Computed values

Mg4As2S in P4/mmm, tetragonal; GGA-PBEsol; volume: 22 Å³ per atom
Mg2SSe in R3m, rhombohedral; GGA-PBE; volume: 25 Å³ per atom
AlSc2 in P63/mmc, hexagonal; GGA-PBEsol; volume: 21 Å³ per atom
VNbCN in P3m1, +1.5% biaxial strain in the (0001) plane; r²SCAN; volume: 10 Å³ per atom
Al6Cu4CoIr in P2/m, monoclinic, at 4 gigapascals; CHGNet 0.3.0 (machine-learned potential); volume: 13 Å³ per atom
ZrCe in R-3m, rhombohedral; SevenNet-0 (machine-learned potential); volume: 25 Å³ per atom
Pb2TaSnO6 in Fm-3m; GGA-PBEsol; volume: 14 Å³ per atom
HfO2 in Pca21, orthorhombic; GGA-PBEsol; volume: 11 Å³ per atom [experiment: HfO2 (P21/c): volume 11.53 Å³/atom (diffraction)]
Al2GaScO6 in R3, rhombohedral, R3 site ordering, fraction of unlike pairs = 50%; GGA-PBEsol; volume: 10 Å³ per atom
cubic TaKO3, -3% biaxial strain parallel to (001); PET-OMat-S (machine-learned potential); volume: 12 Å³ per atom [experiment: unstrained TaKO3 (Pm-3m): volume 12.69 Å³/atom (298 K, diffraction)]
Zr3HfSi4 in Pmmm, orthorhombic; r²SCAN; volume: 18 Å³ per atom
Mo3W5 in P2, monoclinic, at 4 gigapascals; GGA-PBE; volume: 16 Å³ per atom
alpha-quartz SiO2 in P3221, trigonal; PET-MAD-S 1.6 (machine-learned potential); volume: 13 Å³ per atom [experiment: volume 12.58 Å³/atom (diffraction)]
PdCo2RuGe2 in P-6m2, at 10 GPa; PET-OMat-S (machine-learned potential); volume: 13 Å³ per atom
WO3 in Pm-3m, cubic, +1% biaxial strain parallel to (110); GGA-PBE; volume: 14 Å³ per atom [experiment: unstrained WO3 (P21/c): volume 13.24 Å³/atom (diffraction)]
beta-PbF2; rSCAN; volume: 17 Å³ per atom [experiment: volume 18.02 Å³/atom (diffraction)]